Q: What does SevenNet-l3i5 (machine-learned potential) give for TiTaCu (space group P4/nmm)?
A: The shear modulus (Hill average) is 33.90 GPa, the Young's modulus (Hill average) is 95.29 GPa, the elastic constant C11 is 184.3 GPa, the elastic constant C12 is 151.8 GPa, the elastic constant C13 is 160.8 GPa and the elastic constant C33 is 209.5 GPa.

Task: estimate the LDA result for triclinic RbHSO3 (space group P-1).
Answer: calculated band gap 4.71 eV

Q: What does HISS+SOC give for La2CoPdGe4Si2 (space group P4mm) (2 + 2 superlattice)?
A: The calculated band gap is 0.00 eV.

Q: What does HSE06 give for Ca2CdZnSe2S2 (space group Pm) (2 + 2 superlattice)?
A: The mean distance from Se to its 4 nearest neighbours is 2.704 Å and the mean distance from S to its 4 nearest neighbours is 2.601 Å.

Task: estimate the LDA result for Zr4FeCo (space group I422).
Answer: density of states within about 0.4 eV of the Fermi level 1.083 states/eV per atom

Q: What does PET-OMat-S (machine-learned potential) give for tetragonal Al2SSe2 (space group I4_1md)?
A: The shear modulus (Hill average) is 19.05 GPa, the Young's modulus (Hill average) is 46.35 GPa, the elastic constant C11 is 70.34 GPa, the elastic constant C12 is 12.29 GPa, the elastic constant C13 is 10.35 GPa and the elastic constant C33 is 44.46 GPa.

Q: What does r2SCAN give for Hf2TaNbCr8 (space group P-4m2) (2 + 2 superlattice)?
A: The density is 10.24 g/cm³, the mean distance to the nearest neighbour is 2.604 Å, the lattice constant a is 4.933 Å, the lattice constant c is 13.95 Å, the mean distance from Nb to its 16 nearest neighbours is 2.926 Å and the mean distance from Ta to its 16 nearest neighbours is 2.922 Å.

Task: estimate the HISS result for tetragonal CaPd2SnSi (space group I4mm) (remark: doubtful: it relaxed to a cell whose proportions differ from the given one's by over 8%).
Answer: calculated band gap 0.00 eV

Q: What does HSE06 give for orthorhombic LaSc2Si (space group Cmcm) (remark: doubtful: it includes the strain energy of another functional's geometry)?
A: The formation energy is -0.51 eV per atom.

Task: estimate the rev-vdW-DF2 result for monoclinic HfTiSeTe3 (space group Pm).
Answer: calculated band gap 0.00 eV

Q: What does r2SCAN give for rhombohedral Pt6AlGa (space group R-3m) (periodic 2/2 multilayer)?
A: The volume is 14.8 Å³ per atom.

Task: estimate the HISS result for a sheet of BSe.
Answer: calculated band gap 3.88 eV

Task: estimate the LDA result for a free-standing 2D crystal of LaFI2 (parallel bilayer, I-on-La stacking).
Answer: electron affinity 3.92 eV

Q: What does PBEsol give for hexagonal CsZnP (space group P6_3/mmc) (remark: doubtful)?
A: The mean electronic relative permittivity is 8.904 and the long-wavelength refractive index (mean over directions) is 2.984.

Task: estimate the revTPSS result for monoclinic InAl2NAsP (space group Pm) (periodic 1/1 multilayer).
Answer: reflectance at 589 nm 28.00 %, refractive index at 589 nm 3.203, extinction coefficient at 589 nm 0.358, refractive index at 193 nm 1.808 and extinction coefficient at 193 nm 2.381

Q: What does PET-OMat-S (machine-learned potential) give for tetragonal TiCrMn (space group I4mm)?
A: The elastic constant C44 is 96.34 GPa, the highest zone-centre vibration of the computed cell is 335.9 cm⁻¹, the Poisson's ratio (Hill average) is 0.279, the longitudinal speed of sound in a polycrystal is 6.721 km/s, the transverse speed of sound in a polycrystal is 3.720 km/s and the elastic Debye temperature is 529.2 K.

Task: estimate the PET-MAD-S 1.6 (machine-learned potential) result for hexagonal Mo2AlN (space group P-6m2).
Answer: elastic constant C44 137.5 GPa, highest zone-centre vibration of the computed cell 568.7 cm⁻¹, Poisson's ratio (Hill average) 0.217, longitudinal speed of sound in a polycrystal 7.046 km/s, transverse speed of sound in a polycrystal 4.236 km/s and elastic Debye temperature 599.6 K

Q: What does TM give for monoclinic RuBC (space group P2_1/m) (periodic 2/2 multilayer)?
A: The density of states within about 0.4 eV of the Fermi level is 0.418 states/eV per atom.

Task: estimate the SCAN result for wurtzite HgTe (space group P63mc).
Answer: volume 34.1 Å³ per atom
In the lab, HgTe (F-43m) shows a volume of 33.70 Å³/atom (diffraction).

Task: estimate the PBEsol+SOC result for LaGdTa2O8 (space group P2) (1 + 1 superlattice).
Answer: magnetic moment 0.58 μB per atom

Task: estimate the r2SCAN result for a free-standing 2D crystal of SnAt2 (bilayer, 0° twist, At atop At).
Answer: electron affinity 3.75 eV

Task: estimate the MS-PBEl result for CaNi2GeSi (space group P4/nmm) (remark: doubtful: it includes the strain energy of another functional's geometry).
Answer: formation energy -0.52 eV per atom

Q: What does TASK give for orthorhombic MgZnSe2 (space group Cmmm) (periodic 1/1 multilayer)?
A: The calculated band gap is 3.60 eV.

Q: What does r2SCAN give for tetragonal MgCdSe2 (space group P4/mmm)?
A: The formation energy is -1.03 eV per atom.

Q: What does PBEsol give for hexagonal ZrS (zirconium monosulfide) (space group P6_3/mmc)?
A: The density of states within about 0.4 eV of the Fermi level is 0.380 states/eV per atom.

Q: What does N12-SX give for RbCuC2 (space group P4/mmm)?
A: The calculated band gap is 2.91 eV.

Task: estimate the PET-MAD-S 1.6 (machine-learned potential) result for triclinic Zn2Sn2Ge2P2BiAs (space group P1) (periodic 1/1 multilayer).
Answer: shear modulus (Hill average) 25.53 GPa, Young's modulus (Hill average) 66.06 GPa, Poisson's ratio (Hill average) 0.294, longitudinal speed of sound in a polycrystal 3.783 km/s, transverse speed of sound in a polycrystal 2.044 km/s and elastic Debye temperature 237.6 K

Task: estimate the vdW-DF-cx result for tetragonal AuIn2 (space group I4/mcm).
Answer: density of states within about 0.4 eV of the Fermi level 0.368 states/eV per atom

Q: What does TPSS give for Nb2Fe (space group I4/mmm)?
A: The magnetic moment is 0.30 μB per atom.

Task: estimate the TPSS result for Ag4Au2InSn (space group P3m1) (1 + 1 superlattice).
Answer: volume 18.9 Å³ per atom

Task: estimate the SCAN result for tetragonal Ti4ZnRh (space group P4/mmm) (periodic 1/1 multilayer).
Answer: calculated band gap 0.00 eV

Task: estimate the LDA result for orthorhombic RuAl2 (space group Pnma) (remark: doubtful: it includes the strain energy of another functional's geometry).
Answer: formation energy -0.60 eV per atom